| compound | space group | system | experiment | functional | remark | result |
|---|---|---|---|---|---|---|
| WO3 | P-421m | Ir substituting for W, 1 in 8 | undoped WO3 (phase not stated): band gap 2.6 eV (direct) | DD-RSH-CAM | doubtful | computed widest gap in the density of states around EF 2.002 eV |
| O7Si2VZr | C2 | - | - | HSE | - | computed widest gap in the density of states around EF 2.848 eV; computed HOMO-LUMO energy gap ΔEHL 2.848 eV; maximum spin magnetic moment on a single atom 2.665 Bohr magnetons |
| O6Sn2Ti | P4_2/mnm | N_{O} defect (site 2 of 2), site fraction 1/24 | - | HSE | - | computed widest gap in the density of states around EF 2.994 eV; computed HOMO-LUMO energy gap ΔEHL 2.994 eV; net spin magnetisation per cell 1 Bohr magnetons; maximum spin magnetic moment on a single atom 0.764 Bohr magnetons |
| GaInO4Zn | R3m | W_{In} defect, site fraction 1/4 | undoped GaInO4Zn (R-3m): band gap 3.5 eV (single crystal) | M06-SX | - | computed widest gap in the density of states around EF 2.899 eV; computed HOMO-LUMO energy gap ΔEHL 0.180 eV; net spin magnetisation per cell 2.999 Bohr magnetons; maximum spin magnetic moment on a single atom 2.331 Bohr magnetons |
| HgMgSe2 | Pmn2_1 | O_{i}⁰ defect, simulation box of 32 atoms | - | HSE | - | computed widest gap in the density of states around EF 1.349 eV; computed HOMO-LUMO energy gap ΔEHL 1.349 eV |
| pyrite-type MgO2 | - | Zr_{Mg} defect, site fraction 1/8 | MgO2 (Pa-3): optical gap 4.41 eV (nanostructure, UV-Vis absorption) | PBE0 | - | computed widest gap in the density of states around EF 4.708 eV; computed HOMO-LUMO energy gap ΔEHL 4.708 eV |
| cubic AsB | - | Hg_{B} defect, site fraction 1/16 | undoped AsB (cubic (zinc blende), F-43m): band gap 1.82 eV (single crystal, 300 K, UV-visible absorption) | LDA | - | computed widest gap in the density of states around EF 0.995 eV; computed HOMO-LUMO energy gap ΔEHL 0.000 eV |
| Ga6NP5 | C222 | Cu_{i}⁰ defect, simulation box of 24 atoms | - | r²SCAN+D4 | - | computed widest gap in the density of states around EF 0.803 eV; computed HOMO-LUMO energy gap ΔEHL 0.000 eV |